DFT results

ε-Bi2O3, (001) plane strained biaxially by -3.6%, remaining dimensions unchanged by DFT (PBEsol) → theoretical direct band gap 1.752 eV [measured: unstrained Bi2O3 (β, tetragonal, P-421c): band gap = 2.58 eV]
scandium indium gallium nitride (Sc3InGaN5) (#44) by MN15 → theoretical direct band gap 3.840 eV
N2O (#62), at 2 GPa by DD-RSH-CAM → theoretical direct band gap 10.80 eV
Cs3MoO3H3 (#146), -1% uniaxial strain parallel to [1-100] by HSE06 hybrid DFT → theoretical direct band gap 4.165 eV, strain energy E_s 0.235 meV per atom, σ_uniaxial (tensile > 0) -0.291 GPa
Al3BAs3Sb (#38), -1% uniaxial strain parallel to [001] by r2SCAN meta-GGA → theoretical direct band gap 1.048 eV
Hf3Br2Cl4 (P3m1) by GW (G0W0@HSE06) → theoretical direct band gap 2.423 eV
Na2SeS (#186), -0.8% (10-10) biaxial strain by vdW-DF2 → theoretical direct band gap 0.929 eV
cadmium zirconium fluoride (CdZrF6) (#163), (0001) plane strained biaxially by -1.5%, remaining dimensions unchanged by WC → theoretical direct band gap 5.998 eV
Al2GaPAs2 (#44), shear strain of +6.75% between the [100] and [001] directions by HSE06+D3(BJ) → theoretical direct band gap 2.213 eV
Si2CN4 (Aea2) by mBEEF → theoretical direct band gap 5.232 eV
C11H24Cl6In2Te2 (#2) by LC-ωPBE → theoretical direct band gap 9.820 eV
SrCaS2O8 (R-3), +0.8% uniaxial strain along [0001] by HSE06 hybrid DFT → theoretical direct band gap 8.043 eV, hole effective mass (harmonic mean over directions) 2.800 m_0, strain energy E_s 0.033 meV per atom, σ_uniaxial (tensile > 0) 0.378 GPa
barium scandium niobium oxide (Ba2ScNbO6) (#38), (010) plane strained biaxially by -4.5%, remaining dimensions unchanged by HSE06 hybrid DFT → theoretical direct band gap 2.054 eV
Zn3Pb2S4Se (#119), in the Zn3Hg2S4Se lattice by HSE06 hybrid DFT → theoretical direct band gap 1.404 eV
AlB4N5 (#82), -3% uniaxial strain parallel to [001] by HSE06 hybrid DFT → theoretical direct band gap 6.460 eV, hole effective mass (harmonic mean over directions) 0.578 m_0, strain energy E_s 10.40 meV per atom, σ_uniaxial (tensile > 0) -16.23 GPa
potassium aluminum telluride (KAlTe2) (#84), +1.5% (001) biaxial strain by rVV10 → theoretical direct band gap 2.168 eV
AgCuInGaSe4 (I-4), +2% biaxial strain in the (100) plane by HSE06 hybrid DFT → theoretical direct band gap 1.042 eV, strain energy E_s 3.643 meV per atom, average in-plane stress (tensile positive) 1.190 GPa
TeO2H2 (#123), in the TeO2F2 lattice by PBEsol+D3 → theoretical direct band gap 1.782 eV
zinc tin oxide (ZnSnO3) (#127) by r²SCAN+D3(BJ) → theoretical direct band gap 1.357 eV [measured: ZnSnO3 (R-3): optical gap = 3.7 eV (at an unstated temperature, by optical absorption)]
SnGeSe2 (Pm), +1.5% uniaxial strain along [010], other dimensions held by HSE06@PBE → theoretical direct band gap 1.402 eV
gallium aluminum antimonide (Ga2Al5Sb7) (#160), +1% (0001) biaxial strain by HSE06 hybrid DFT → theoretical direct band gap 1.065 eV
C3H20N4O10 (#42), at 2 GPa by r²SCAN+D3(BJ)-ATM → theoretical direct band gap 5.701 eV
barium yttrium silver oxide (Ba2YAgO4) (#123), at 10 GPa by r2SCAN meta-GGA → theoretical direct band gap 2.036 eV
Cd5SSeTe3 (#160), +4.5% (0001) biaxial strain by DFT-LDA → theoretical direct band gap 0.256 eV
orthorhombic CdTiO3 (#62) by DFT-LDA → theoretical direct band gap 2.145 eV [measured: band gap = 2.8 eV (powder, diffuse reflectance)]
lutetium bismuth oxide (LuBiO4) (#14), ε = +1% along [001], all other strain components zero by HSE06 hybrid DFT → theoretical direct band gap 2.381 eV
InAl2GaSb3As (#6), +1% (001) biaxial strain by HSE06 hybrid DFT → theoretical direct band gap 0.187 eV, strain energy E_s 2.511 meV per atom, average in-plane stress (tensile positive) 1.226 GPa
Cu2CdSiTe4 (#40) by HSE06 hybrid DFT → theoretical direct band gap 1.131 eV
scandium gold selenide (ScAuSe2) (#166) by HISS → theoretical direct band gap 2.346 eV
B4 MgS, wurtzite input cell by r²SCAN+D4 → theoretical direct band gap 4.197 eV
CBrN (#59), +1.6% (010) biaxial strain by HSE06+D3 → theoretical direct band gap 6.529 eV, strain energy E_s 0.814 meV per atom, average in-plane stress (tensile positive) 0.406 GPa
beta-Li3N (#194), shear strain of +4.5% between the [11-20] and [1-100] directions by HSE06 hybrid DFT → theoretical direct band gap 3.359 eV, hole effective mass (harmonic mean over directions) 1.035 m_0, strain energy E_s 2.468 meV per atom, shear stress 2.013 GPa